formula & symmetry & system & theory & remark & result & experiment \\
\hline
CsHSe & No. 160 & Te incorporated on the Se sublattice, 1/16 substitution & HSE & - & calculated widest gap in the density of states around E$_F$ 3.599 eV; calculated occupied-unoccupied gap 3.599 eV & - \\
MgNi$_4$O$_8$ & No. 166 & - & HSE & - & calculated widest gap in the density of states around E$_F$ 1.655 eV; calculated occupied-unoccupied gap 1.655 eV; maximum site-projected spin moment 1.708 Bohr magnetons & - \\
CaCu$_2$S$_2$ & No. 164 & As incorporated on the S sublattice, 1/18 substitution & HSE & - & calculated widest gap in the density of states around E$_F$ 2.141 eV; calculated occupied-unoccupied gap 0.000 eV & - \\
RbTlS & No. 156 & Te incorporated on the S sublattice, 1/9 substitution & LDA & - & calculated widest gap in the density of states around E$_F$ 1.379 eV; calculated occupied-unoccupied gap 1.379 eV & - \\
YScN$_2$ & No. 47 & neutral Y vacancy (site 1 of 2), cell size N$_{atoms}$ = 24 & HSE & doubtful: the moment doesn't fit the electron count, so bands are partly filled on this k-mesh & calculated widest gap in the density of states around E$_F$ 0.622 eV; calculated occupied-unoccupied gap 0.000 eV; net μ$_{spin}$ per cell 2.5 Bohr magnetons; maximum site-projected spin moment 0.309 Bohr magnetons & - \\
MgCuVO$_4$ & No. 63 & P incorporated on the O sublattice (4-fold site), 1/16 substitution & HISS & - & calculated widest gap in the density of states around E$_F$ 1.484 eV; calculated occupied-unoccupied gap 1.484 eV; net μ$_{spin}$ per cell 1 Bohr magnetons; maximum site-projected spin moment 0.255 Bohr magnetons & - \\
CdHgS2 & I-42d & neutral S vacancy, 32-atom cell & LDA & - & calculated widest gap in the density of states around E$_F$ 0.778 eV; calculated occupied-unoccupied gap 0.778 eV & - \\
LiCl & No. 194 & neutral H interstitial, cell size N$_{atoms}$ = 48 & HSE06+SOC & doubtful & calculated widest gap in the density of states around E$_F$ 3.507 eV & undoped LiCl (NaCl structure, Fm-3m): band gap = 9.5 eV (approximate value) \\
AgBGeO4 & I-4 & Be substituting for B, 1 in 4 & mBJ & - & calculated widest gap in the density of states around E$_F$ 3.345 eV; calculated occupied-unoccupied gap 0.000 eV & - \\
Ag$_3$P$_{11}$ & No. 8 & Sn incorporated on the P sublattice (site 5 of 7), 1/22 substitution & HLE16 & - & calculated widest gap in the density of states around E$_F$ 0.859 eV; calculated occupied-unoccupied gap 0.000 eV & - \\
ordered Cd$_{0.8}$Hg$_{0.2}$S$_{0.4}$Se$_{0.6}$ & No. 1 & P incorporated on the S sublattice (next to 4 Cd), 1/6 substitution & HSE & - & calculated widest gap in the density of states around E$_F$ 1.086 eV; calculated occupied-unoccupied gap 0.000 eV & - \\
cubic ZnO$_2$ & - & Zr incorporated on the Zn sublattice, 1/16 substitution & HSE & - & calculated widest gap in the density of states around E$_F$ 2.493 eV; calculated occupied-unoccupied gap 0.948 eV; net μ$_{spin}$ per cell 2 Bohr magnetons; maximum site-projected spin moment 0.388 Bohr magnetons & ZnO2 (Pa-3): band gap = 4.6 eV (nanostructure, optical absorption) \\